DFT results

According to rVV10, ordered GeS0.5Se0.5 (space group Pmn21, no. 31) (remark: doubtful) has a mean electron mass of 0.32 electron masses. At the revPBE level, ordered NiGe0.5Si0.5 (space group Pmn21, no. 31) shows a density of states within about 0.2 eV of the Fermi level of 0.258 states/eV per atom. According to DFT (LDA), ordered Si0.5Sn0.5 (space group Cm, no. 8) (remark: doubtful: it includes the strain energy of another functional's geometry) has an energy of formation of 0.12 eV per atom. According to DFT (LDA), CdHg5Te6 (space group C2, no. 5) (+3% (001) biaxial strain) (remark: doubtful: the gap is so narrow that the bands may be inverted) has a mean electron mass of 0.45 electron masses. According to SevenNet-l3i5 (machine-learned potential), Pb2ZrVS6 (space group P-3m1, no. 164) has a volume of 24.3 Å³ per atom. According to PET-OMAD-S (machine-learned potential), Sc2InBN4 (space group R-3m, no. 166) (remark: without LO-TO splitting) has a top optical phonon of 688 cm⁻¹. At the PBEsol+D3(BJ) level, ordered In0.25Ga0.75Te (space group P3m1, no. 156) shows a density of states within about 0.2 eV of the Fermi level of 0.021 states/eV per atom. At the DFT (LDA) level, MnFe2Ni9 (space group Cmmm, no. 65) shows a density of states within about 0.4 eV of the Fermi level of 0.868 states/eV per atom, a spin polarisation near the Fermi level of -30.24 % and a largest spin moment on one atom of 3.032 μB. At the PBE+D4 level, gamma-silicon nitride (remark: doubtful) shows a hole mass (harmonic mean over directions) of 0.774 m_e. According to DFT (LDA), ordered Zr0.5Ti0.5Cu (space group P4mm, no. 99) has a density of states within about 0.4 eV of the Fermi level of 1.218 states/eV per atom, a largest spin moment on one atom of 0.000 μB and a spin polarisation near the Fermi level of -0.48 %. According to PW91, NiAgIn (space group P63/mmc, no. 194) has a calculated band gap of 0.00 eV. According to DFT-r2SCAN, In2Ga2P3Sb (space group Cmm2) (Ima2 order) (remark: doubtful: it includes the strain energy of another functional's geometry) has an energy relative to the Amm2 order of -3.422 meV/atom. According to DFT-r2SCAN, LaSO (space group Cmce, no. 64) (ε_[100] = +0.75%, uniaxial) has a volume of 19.6 Å³ per atom. Measurements on unstrained LaSO (Cmce) find a volume of 19.43 Å³/atom (diffraction). According to DFT-PBE, Hf2TiMoSi4 (space group Pmmm, no. 47) (at p = 9 GPa) has a lattice constant a of 3.649 Å, a lattice constant b of 4.444 Å, a lattice constant c of 7.457 Å, a density of 8.419 g/cm³, a mean distance to the nearest neighbour of 2.574 Å and a shortest distance from Si to its first shell of neighbours of 2.526 Å. According to DFT (LDA), InTe (space group P63/mmc) (on the lattice of InSe) (remark: doubtful) has an elastic constant C44 of 16.82 GPa and a Poisson's ratio (Hill average) of 0.357. According to PW91, PdO2 (space group P42/mnm) (at 8 GPa) has a density of states within about 0.2 eV of the Fermi level of 0.805 states/eV per atom. According to DFT (LDA), Pb3Si3CGe5 (space group P3m1) (on the lattice of Sn3Si3CGe5) has a calculated band gap of 0.00 eV. According to GFN1-xTB (tight binding), ordered InP0.6As0.4 (space group I-4m2, no. 119) (ε_[100] = +1%, uniaxial) has an energy relative to the unstrained cell of 0.466 meV/atom and a uniaxial stress, positive in tension of 0.586 GPa. According to MACE-MPA-0 (machine-learned potential), InGaAlP3 (space group P3m1) (on the lattice of InGaAlAs3) has a bulk modulus of 47 GPa. According to DFT (LDA), CoP (space group Fm-3m) has a density of states within about 0.2 eV of the Fermi level of 0.895 states/eV per atom, a mean Fermi velocity of 4.485 10⁵ m/s and an energy relative to the Pnma structure of 593.9 meV/atom. According to DFT-PBEsol, WZ indium phosphide has a hole mass (harmonic mean over directions) of 0.142 m_e. Measurements on InP (P63mc) find a hole mass of 0.81 m_e (nanostructure, along c, magneto-photoluminescence up to 29 T). At the PW91 level, PdNiSi2 (space group Pmn21, no. 31) shows a density of states within about 0.2 eV of the Fermi level of 0.307 states/eV per atom. According to DFT-r2SCAN, SnPbCd2Zn4Te8 (space group Pm, no. 6) (+1.2% (010) biaxial strain) has a calculated smallest direct gap of 1.583 eV. According to DFT-r2SCAN, ordered Al0.5In0.5N (space group Cm, no. 8) has a mean electron mass of 0.19 electron masses.